rhombohedral Sr2AsCl [#166] was studied in SevenNet-l3i5 (machine-learned potential), where its shear modulus (VRH average) equals 13.37 GPa, its E_Hill equals 35.11 GPa, its elastic tensor component C11 equals 48.12 GPa, its elastic tensor component C12 equals 22.64 GPa, its elastic tensor component C13 equals 22.53 GPa and its elastic tensor component C33 equals 50.36 GPa.

Within rev-vdW-DF2, monoclinic Mg2HfZrN4 [#10] (-2% biaxial strain in the (001) plane) is found to have a directionally averaged hole effective mass (harmonic mean) of 0.499 m_e.

rhombohedral NaRuBiSbO6 [#146] (+2.4% biaxial strain in the (0001) plane) was studied in DFT (r2SCAN), where its lattice parameter a equals 5.560 Å, its c equals 15.01 Å, its crystallographic density Dx equals 6.825 g/cc, its average nearest-neighbor distance equals 2.092 Å, its shortest Na–neighbor distance in the first coordination shell equals 2.277 Å and its largest Na–ligand distance in the first coordination shell equals 2.277 Å.

orthorhombic Se [#67] was studied in HSE06+D3, where its theoretical Eg equals 1.37 eV. Measurements on Se (hexagonal selenium, P3121) find a band gap of 1.8 eV (quoted experimental value).

Within DFT (LDA), trigonal MgMn2O8 [#164] (remark: doubtful: it includes the strain energy of another functional's geometry) is found to have a formation energy from the elements of -1.75 eV atom⁻¹.

hexagonal AgSn [#194] was studied in PBEsol+D3(BJ) (remark: doubtful: it includes the strain energy of another functional's geometry), where its formation energy from the elements equals 0.01 eV atom⁻¹.

Within hybrid DFT (HSE06), hexagonal PtNi7 [#187] (remark: doubtful: it includes the strain energy of another functional's geometry) is found to have a formation energy from the elements of -0.10 eV atom⁻¹.

Within optPBE-vdW, trigonal Hf3ZrSe3Te5 [#156] is found to have a formation energy from the elements of -1.04 eV atom⁻¹.

GaBNP [C2/m] was studied in rev-vdW-DF2, where its K0 equals 72 GPa.

H8Co3P2O12 [P21/c] was studied in r2SCAN+rVV10, where its highest spin magnetic moment among all atomic sites equals 2.650 μ_B.

Within vdW-DF2, orthorhombic CSe2 [#64] (at 3 GPa) is found to have a theoretical Eg of 1.68 eV.

orthorhombic BaVSSe2 [#38] (spins ferromagnetic) was studied in DFT (r2SCAN), where its formation energy from the elements equals -1.51 eV atom⁻¹.